{"formula": "AlPd2La", "sg": "P63/mmc", "xc": "mBEEF", "atomic volume [Å³/atom]": 20.6}
{"formula": "Nb2Cs2TeSSe4", "sg": "P1", "xc": "rev-vdW-DF2", "atomic volume [Å³/atom]": 33.5}
{"formula": "Br2ICl", "sg": "C2/m", "case": "-3% biaxial strain in the (001) plane", "xc": "r2SCAN+D3(BJ)", "atomic volume [Å³/atom]": 32.2}
{"formula": "Mg2PtAg", "sg": "Pmmm", "xc": "optB88-vdW", "atomic volume [Å³/atom]": 17.0}
{"formula": "TiNb2Mn3", "sg": "P4/mmm", "xc": "PET-OMat-S (machine-learned potential)", "atomic volume [Å³/atom]": 14.1}
{"formula": "MgAg2I4", "sg": "P-42m", "xc": "GGA-PBEsol", "atomic volume [Å³/atom]": 35.7}
{"formula": "RbNaAg2Se2Te4", "sg": "C2", "xc": "GGA-PBEsol", "atomic volume [Å³/atom]": 30.2}
{"formula": "NbPt2", "sg": "Immm", "case": "+1.6% biaxial strain in the (001) plane", "experiment": "unstrained NbPt2 (Immm): volume 15.60 Å³/atom (diffraction)", "xc": "r2SCAN+SOC", "atomic volume [Å³/atom]": 16.1}